First-principles data

Crystal	Space group	Case	Functional	Remark	Static relative permittivity	expt.
Li2AgBiBr6	R3	+3% biaxial strain in the (0001) plane	PBEsol	-	16	-
RbLi2InBr5Cl	P1	at 4 GPa	PBEsol	-	7	-
Ca2RuH6 (calcium ruthenium hydride)	#225	-	r2SCAN	-	11	-
LiHg2BSe4	#82	under biaxial strain of -3% in the (001) plane	r2SCAN	doubtful	16	-
CsI2 (cesium iodide)	#12	under biaxial strain of -2% in the (100) plane	PBEsol	-	11	-
M-type LuTaO4	C2/c	-1.5% uniaxial strain along [001], other dimensions held	PBEsol	-	19	unstrained LuTaO4 (M'-type fergusonite, P2/a, P2/c): static permittivity = 16.2 (ceramic, 300 K, infrared reflectivity fit)
NaMgBN2	#119	-	PBEsol	-	6	-
Ca2AgO6I	#146	-	PBEsol	-	9	-
SrThBr6 (strontium thorium bromide)	#148	-	PBEsol	-	8	-
SrCu2O2 (strontium copper oxide)	#141	-	r2SCAN	-	14	-
CaAl2C2 (calcium aluminum carbide)	#164	-	PBEsol	-	20	-
InOF	#14	-	PBEsol	doubtful	13	-
Ba2YAg5S6 (barium yttrium silver sulfide)	#12	under biaxial strain of -0.5% in the (010) plane	PBEsol	-	15	-
ordered Ba0.75Ca0.25Se	#65	-	PBEsol	-	15	-
Ca2TlInBr5Cl	P1	-	r2SCAN	-	14	-
BaSiF6	Fm-3m	-	r2SCAN	-	4	-